First-principles data

SevenNet-0 (machine-learned potential) run on Ti3Mo2Si2C7 (R3m), ε_biax = -0.75% in the (0001) plane finished: volume = 12.2 Å3/atom
DFT (PBEsol) run on PtIn2 (Fm-3m), -1.2% biaxial strain in the (111) plane finished: volume = 21.4 Å3/atom; vs measured: unstrained PtIn2 (Fm-3m): volume = 21.48 Å³/atom (diffraction)